Calculated properties

We ran a learned potential, on a structure that the potential relaxed and DFT didn't on TcGaAl4 in C2221 and found that its volume by a learned potential, on a structure that it relaxed and DFT didn't is 14.82 Å³ per atom, its formation energy by a learned potential, on a structure that it relaxed and DFT didn't is -0.243 eV per atom and its energy above rivals by a learned potential, on a structure that it relaxed and DFT didn't is 71 meV per atom.
When Cd3Zn3B4O12 in R3 is calculated with a learned potential, on a structure that the potential relaxed and DFT didn't, the volume by a learned potential, on a structure that it relaxed and DFT didn't is 11.32 Å³ per atom, the formation energy by a learned potential, on a structure that it relaxed and DFT didn't is -2.104 eV per atom and the energy above rivals by a learned potential, on a structure that it relaxed and DFT didn't is 34 meV per atom.
We ran a learned potential, on a structure that the potential relaxed and DFT didn't on LaPt3Se4 in Pm-3n and found that its volume by a learned potential, on a structure that it relaxed and DFT didn't is 21.26 Å³ per atom, its formation energy by a learned potential, on a structure that it relaxed and DFT didn't is -0.844 eV per atom and its energy above rivals by a learned potential, on a structure that it relaxed and DFT didn't is 96 meV per atom.
When ZrFe2GaSi in I4mm is calculated with a learned potential, on a structure that the potential relaxed and DFT didn't, the volume by a learned potential, on a structure that it relaxed and DFT didn't is 14.69 Å³ per atom, the formation energy by a learned potential, on a structure that it relaxed and DFT didn't is -0.406 eV per atom and the energy above rivals by a learned potential, on a structure that it relaxed and DFT didn't is 111 meV per atom.
When Nb9Ge7 in P312 is calculated with a learned potential, on a structure that the potential relaxed and DFT didn't, the volume by a learned potential, on a structure that it relaxed and DFT didn't is 17.06 Å³ per atom, the formation energy by a learned potential, on a structure that it relaxed and DFT didn't is -0.435 eV per atom and the energy above rivals by a learned potential, on a structure that it relaxed and DFT didn't is 92 meV per atom.
We ran a learned potential, on a structure that the potential relaxed and DFT didn't on PrFeSi2 in R-3m and found that its volume by a learned potential, on a structure that it relaxed and DFT didn't is 17.29 Å³ per atom, its formation energy by a learned potential, on a structure that it relaxed and DFT didn't is -0.564 eV per atom and its energy above rivals by a learned potential, on a structure that it relaxed and DFT didn't is 69 meV per atom. In experiments on PrFeSi2 (Cmcm), the volume is 17.55 Å³/atom (diffraction).
When Li7Al3O8 in P-1 is calculated with a learned potential, on a structure that the potential relaxed and DFT didn't, the volume by a learned potential, on a structure that it relaxed and DFT didn't is 9.30 Å³ per atom, the formation energy by a learned potential, on a structure that it relaxed and DFT didn't is -2.745 eV per atom and the energy above rivals by a learned potential, on a structure that it relaxed and DFT didn't is 42 meV per atom.
We ran a learned potential, on a structure that the potential relaxed and DFT didn't on ScVO4 in Cmcm and found that its volume by a learned potential, on a structure that it relaxed and DFT didn't is 12.88 Å³ per atom, its formation energy by a learned potential, on a structure that it relaxed and DFT didn't is -3.073 eV per atom and its energy above rivals by a learned potential, on a structure that it relaxed and DFT didn't is 8 meV per atom. When ScVO4 (I41/amd) is measured, the volume is 11.72 Å³/atom (diffraction).
We ran a learned potential, on a structure that the potential relaxed and DFT didn't on NiMo6S8 in P1 and found that its volume by a learned potential, on a structure that it relaxed and DFT didn't is 17.51 Å³ per atom, its formation energy by a learned potential, on a structure that it relaxed and DFT didn't is -0.689 eV per atom and its energy above rivals by a learned potential, on a structure that it relaxed and DFT didn't is 72 meV per atom.
When ReOsSi3 in I4mm is calculated with a learned potential, on a structure that the potential relaxed and DFT didn't, the volume by a learned potential, on a structure that it relaxed and DFT didn't is 12.99 Å³ per atom, the formation energy by a learned potential, on a structure that it relaxed and DFT didn't is -0.196 eV per atom and the energy above rivals by a learned potential, on a structure that it relaxed and DFT didn't is 192 meV per atom.
We ran a learned potential, on a structure that the potential relaxed and DFT didn't on LiYPtSn in F-43m and found that its volume by a learned potential, on a structure that it relaxed and DFT didn't is 18.38 Å³ per atom, its formation energy by a learned potential, on a structure that it relaxed and DFT didn't is -0.975 eV per atom and its energy above rivals by a learned potential, on a structure that it relaxed and DFT didn't is -22 meV per atom.
When TiNiCuSi2 in P4/nmm is calculated with a learned potential, on a structure that the potential relaxed and DFT didn't, the volume by a learned potential, on a structure that it relaxed and DFT didn't is 13.12 Å³ per atom, the formation energy by a learned potential, on a structure that it relaxed and DFT didn't is -0.427 eV per atom and the energy above rivals by a learned potential, on a structure that it relaxed and DFT didn't is 99 meV per atom.
When SrZrSb in I4/mmm is calculated with a learned potential, on a structure that the potential relaxed and DFT didn't, the volume by a learned potential, on a structure that it relaxed and DFT didn't is 28.70 Å³ per atom, the formation energy by a learned potential, on a structure that it relaxed and DFT didn't is -0.803 eV per atom and the energy above rivals by a learned potential, on a structure that it relaxed and DFT didn't is 126 meV per atom.
We ran a learned potential, on a structure that the potential relaxed and DFT didn't on ZrPdCuSi2 in P4/nmm and found that its volume by a learned potential, on a structure that it relaxed and DFT didn't is 14.89 Å³ per atom, its formation energy by a learned potential, on a structure that it relaxed and DFT didn't is -0.635 eV per atom and its energy above rivals by a learned potential, on a structure that it relaxed and DFT didn't is 50 meV per atom.
We ran a learned potential, on a structure that the potential relaxed and DFT didn't on YNi4Sb2 in P42/mnm and found that its volume by a learned potential, on a structure that it relaxed and DFT didn't is 15.98 Å³ per atom, its formation energy by a learned potential, on a structure that it relaxed and DFT didn't is -0.511 eV per atom and its energy above rivals by a learned potential, on a structure that it relaxed and DFT didn't is 63 meV per atom.
We ran a learned potential, on a structure that the potential relaxed and DFT didn't on ScHfTiAl7 in Pmm2 and found that its volume by a learned potential, on a structure that it relaxed and DFT didn't is 16.79 Å³ per atom, its formation energy by a learned potential, on a structure that it relaxed and DFT didn't is -0.420 eV per atom and its energy above rivals by a learned potential, on a structure that it relaxed and DFT didn't is 35 meV per atom.
We ran a learned potential, on a structure that the potential relaxed and DFT didn't on CaLaPt in Pnma and found that its volume by a learned potential, on a structure that it relaxed and DFT didn't is 30.59 Å³ per atom, its formation energy by a learned potential, on a structure that it relaxed and DFT didn't is -0.682 eV per atom and its energy above rivals by a learned potential, on a structure that it relaxed and DFT didn't is 73 meV per atom.
We ran a learned potential, on a structure that the potential relaxed and DFT didn't on MgBi in P4/nmm and found that its volume by a learned potential, on a structure that it relaxed and DFT didn't is 26.76 Å³ per atom, its formation energy by a learned potential, on a structure that it relaxed and DFT didn't is -0.139 eV per atom and its energy above rivals by a learned potential, on a structure that it relaxed and DFT didn't is 127 meV per atom.
When BaIrAl in P4/nmm is calculated with a learned potential, on a structure that the potential relaxed and DFT didn't, the volume by a learned potential, on a structure that it relaxed and DFT didn't is 24.56 Å³ per atom, the formation energy by a learned potential, on a structure that it relaxed and DFT didn't is -0.514 eV per atom and the energy above rivals by a learned potential, on a structure that it relaxed and DFT didn't is 150 meV per atom.
We ran a learned potential, on a structure that the potential relaxed and DFT didn't on KCuMn2O6 in P-31m and found that its volume by a learned potential, on a structure that it relaxed and DFT didn't is 13.41 Å³ per atom, its formation energy by a learned potential, on a structure that it relaxed and DFT didn't is -1.574 eV per atom and its energy above rivals by a learned potential, on a structure that it relaxed and DFT didn't is 25 meV per atom.
When LiOsAl in P4/nmm is calculated with a learned potential, on a structure that the potential relaxed and DFT didn't, the volume by a learned potential, on a structure that it relaxed and DFT didn't is 14.64 Å³ per atom, the formation energy by a learned potential, on a structure that it relaxed and DFT didn't is -0.173 eV per atom and the energy above rivals by a learned potential, on a structure that it relaxed and DFT didn't is 118 meV per atom.
When HfCuAl4 in P4/nmm is calculated with a learned potential, on a structure that the potential relaxed and DFT didn't, the volume by a learned potential, on a structure that it relaxed and DFT didn't is 15.64 Å³ per atom, the formation energy by a learned potential, on a structure that it relaxed and DFT didn't is -0.354 eV per atom and the energy above rivals by a learned potential, on a structure that it relaxed and DFT didn't is 3 meV per atom.
We ran a learned potential, on a structure that the potential relaxed and DFT didn't on Be15GeS16 in I-43m and found that its volume by a learned potential, on a structure that it relaxed and DFT didn't is 14.86 Å³ per atom, its formation energy by a learned potential, on a structure that it relaxed and DFT didn't is -1.171 eV per atom and its energy above rivals by a learned potential, on a structure that it relaxed and DFT didn't is 84 meV per atom.
When FeAsO4 in C2221 is calculated with a learned potential, on a structure that the potential relaxed and DFT didn't, the volume by a learned potential, on a structure that it relaxed and DFT didn't is 15.59 Å³ per atom, the formation energy by a learned potential, on a structure that it relaxed and DFT didn't is -1.528 eV per atom and the energy above rivals by a learned potential, on a structure that it relaxed and DFT didn't is 55 meV per atom. When FeAsO4 (P21/c) is measured, the volume is 12.36 Å³/atom (diffraction) and the formation enthalpy is -899 kJ/mol, or -1.553 eV/atom (298.15 K, calorimetry).